CsCu4S3 (P4/mmm): theory against experiment

Lattice constant c
- calculated, DFT-r2SCAN: 9.699 Å
- experiment: 9.689 Å (X-ray diffraction)

Lattice constant a
- calculated, DFT-r2SCAN: 3.943 Å
- experiment: 3.975 Å (X-ray diffraction)